{"compound": "hexagonal Zr-Ir-Sn compound ZrIrSn", "space_group": "P-62c, #190", "experiment": "ZrIrSn (P-62m): volume = 18.88 Å³/atom (diffraction)", "method": "PBE0", "cell volume per atom [A^3/atom]": 19.0}